Q: What does rev-vdW-DF2 give for TlTaOBr₄ in C2?
A: The cell volume per atom is 27.1 Å³ per atom.

Task: estimate the PET-MAD-S 1.6 (machine-learned potential) result for YScPt2 in P4/mmm.
Answer: cell volume per atom 19.4 Å³ per atom

Task: estimate the DFT-PBEsol result for Fe₆CoPd₅ in Immm.
Answer: cell volume per atom 12.8 Å³ per atom

Task: estimate the r2SCAN+rVV10 result for Sc2WBiO8 in Cmmm.
Answer: cell volume per atom 12.4 Å³ per atom

Task: estimate the DFT-HSE06 result for CaAg₂GeS₂Se₂ in C2.
Answer: cell volume per atom 24.2 Å³ per atom

Q: What does DFT-r2SCAN give for Hf5ZrCo2 in Cm?
A: The cell volume per atom is 19.2 Å³ per atom.

Q: What does r2SCAN+D3(BJ) give for Pd₂CuAgBr₁₂ in C2/m?
A: The cell volume per atom is 27.8 Å³ per atom.

Q: What does DFT-r2SCAN give for LiSc4AgZn2 in C2/m?
A: The cell volume per atom is 19.4 Å³ per atom.

Q: What does DFT-PBEsol give for Rb2KAs in Cmcm?
A: The cell volume per atom is 39.7 Å³ per atom.

Q: What does rev-vdW-DF2 give for PdSiSe₃ in C2/m?
A: The cell volume per atom is 23.9 Å³ per atom.

Task: estimate the DFT-r2SCAN result for β-Co₂As₂O₇.
Answer: cell volume per atom 11.9 Å³ per atom
As measured, Co2As2O7 (P-1) has a volume of 11.81 Å³/atom (295 K, diffraction).

Q: What does PET-OMAD-S (machine-learned potential) give for CdGeAsP in P1?
A: The cell volume per atom is 24.2 Å³ per atom.

Q: What does DFT-r2SCAN give for CdZn₂SSe₂ in Cm?
A: The cell volume per atom is 23.6 Å³ per atom.

Q: What does DFT-PBEsol give for Pu2ZnGa3 in R-3m?
A: The cell volume per atom is 18.2 Å³ per atom.

Task: estimate the DFT-r2SCAN result for Pb₂SnSSe₂ in P-3m1.
Answer: cell volume per atom 27.8 Å³ per atom

Task: estimate the DFT-PBEsol result for Y₄ScAu₅ in P4/mmm.
Answer: cell volume per atom 21.7 Å³ per atom

Task: estimate the MS-B86bl result for In₄GaB₃Sb₈ in P3m1 (remark: doubtful: the cell isn't fully relaxed).
Answer: cell volume per atom 27.6 Å³ per atom

Q: What does revTPSS give for zincblende BePo in F-43m?
A: The cell volume per atom is 25.1 Å³ per atom.

Q: What does SevenNet-l3i5 (machine-learned potential) give for CrPdAu₂ in P4/mmm (remark: doubtful: it relaxed to a cell whose proportions differ from the given one's by over 8%)?
A: The cell volume per atom is 16.9 Å³ per atom.

Task: estimate the DFT-PBEsol result for Fe₄Si₅Ge₃ in C2.
Answer: cell volume per atom 15.1 Å³ per atom

Q: What does MACE-MPA-0 (machine-learned potential) give for CrRu2Zn in P4/mmm?
A: The cell volume per atom is 13.4 Å³ per atom.

Task: estimate the SevenNet-0 (machine-learned potential) result for InGa₂P₂Sb in Imm2.
Answer: cell volume per atom 25.2 Å³ per atom

Task: estimate the DFT-PBEsol result for Mg2BeHg9S6Te6 in Cm.
Answer: cell volume per atom 28.3 Å³ per atom

Task: estimate the DFT-PBEsol result for IrNi₄Zn₅ in P4/mmm.
Answer: cell volume per atom 11.9 Å³ per atom